Simulation summary

- CaHfO2F2 (R3m): GGA-PBEsol calculated lowest direct bandgap 4.676 eV
- RhPt (R-3m), [1-100], [11-20] shear strain component = +2.4%: PET-OMAD-S (machine-learned potential) frequency of the lowest Γ-point optical mode (negative values denote imaginary frequencies) 124.7 cm⁻¹
- Rb4HgP2 (R-3m), lattice fixed to that of K4HgP2: GGA-PBEsol electron effective mass 0.30 mₑ
- LiInTe2 (I-42d), on the lattice of LiGaTe2: GGA-PBEsol bulk modulus B0 40 GPa
- Y2HfSiO7 (Cm): mBJ calculated lowest direct bandgap 6.924 eV
- GaS (gallium(II) sulfide) (I4/mcm): GGA-PBE average volume per atom 21.8 Å3/atom; vs experiment: GaS (P63/mmc): volume 21.57 Å³/atom (diffraction)
- Y2TlGaO6 (R3): r²SCAN crystal density 6.918 g/cc, avg. NN distance rNN 2.080 Å, lattice parameter a 5.556 Å, c lattice constant 14.76 Å, average Tl-site bond length (6 nearest neighbors) 2.341 Å
- MoIrGe2 (P2_1), (001) in-plane biaxial strain of -1.6%: r²SCAN near-Fermi-level density of states (DOS, window half-width ≈ 0.2 eV) 0.568 states/eV per atom
- Co2NiSi6 (Cmcm): GGA-PBEsol near-Fermi-level density of states (DOS, window half-width ≈ 0.4 eV) 0.268 states/eV per atom
- Na4Fe3ZnAs4 (Pmm2), under uniaxial strain of +0.5% in the [100] direction: GGA-PBE magnetic moment 0.66 μB/atom
- In6GaP5As2 (I4mm), (001) in-plane biaxial strain of +2.4%: r²SCAN lattice parameter a 3.958 Å, c lattice constant 38.32 Å, crystal density 5.883 g/cc, avg. NN distance rNN 2.658 Å, shortest center-to-vertex distance in the P coordination polyhedron 2.485 Å, first-shell P bond distance (max.) 3.044 Å
- S (P3121): SevenNet-0 (machine-learned potential) (remark: doubtful: it relaxed to a cell whose proportions differ from the given one's by over 8%) elastic stiffness coefficient c44 0.96 GPa, ν_VRH 0.276; vs experiment: S (amorphous, glassy): Poisson's ratio 0.379 (273 K)
- NaH4BO4 (P21/c), at 0.5 GPa: PBE0@PBE calculated electronic band gap 7.84 eV
- ScInN2 (R-3m), +2.4% biaxial strain in the (0001) plane: GGA-PBEsol (remark: without LO-TO splitting) highest Γ-point phonon frequency 551 cm⁻¹
- HfZr2Nb2N5 (R3m), pressure: 4 GPa: r²SCAN average volume per atom 11.3 Å3/atom
- Si2C (P3m1), at 2 GPa: GGA-PBEsol average volume per atom 12.4 Å3/atom